Calculated properties

Compound	Symmetry	Case	expt.	Functional	Result
Sr2Fe2O5	Pbcm	+1.6% axial strain in the [010] direction	unstrained Sr2Fe2O5 (Ima2): volume 13.57 Å³/atom (diffraction)	DFT (PBEsol)	volume 12.9 Å^3/atom
UPdBi2	P4/nmm	-	-	r2SCAN meta-GGA	E_f -0.42 eV atom⁻¹
TmMn2Ge2	I4/mmm	-1.5% biaxial strain in the (110) plane	unstrained TmMn2Ge2 (I4/mmm): ordered moment 6.63 μB (polycrystal, for Tm, 2 K, neutron powder diffraction)	DFT (PBEsol)	spin polarisation near the Fermi level -79.22 %; highest spin moment of any atom 1.957 μ_B; E_strained − E_unstrained 5.448 meV per atom; direction-averaged in-plane stress σip (positive for tension) -4.038 GPa
LuZrBi	P4/nmm	-	-	DFT (PBEsol)	E_f -0.54 eV atom⁻¹
GaBN2	R3m	-	-	GW (G0W0@HSE06)	computed min. direct gap 5.449 eV
Pb2SbTaO6	R-3	at 6 GPa	-	rev-vdW-DF2	minimum optical phonon frequency ω_min at the Γ point (imaginary modes negative) -69.60 cm-1
BiTaS4	P2/m	-	-	r2SCAN+D3(BJ)	E_f -0.83 eV atom⁻¹
RhPdIn2	Fm-3m	-	-	DFT-LDA	bulk modulus K 173 GPa
MgZn2SSe2	P3m1	-	-	rSCAN	computed bandgap 0.32 eV
Co5Al6	Immm	+1.6% axial strain in the [100] direction	-	DFT (PBEsol)	density of states N(E) averaged over approximately EF ± 0.4 eV 0.461 states/eV per atom; E_strained − E_unstrained 2.799 meV per atom; uniaxial stress (tension positive) 4.640 GPa
Ta2Se5	Pmmn	-	-	rVV10	volume 32.5 Å^3/atom
BaMoBiO6	P312	-	-	DFT (PBEsol)	computed bandgap 0.00 eV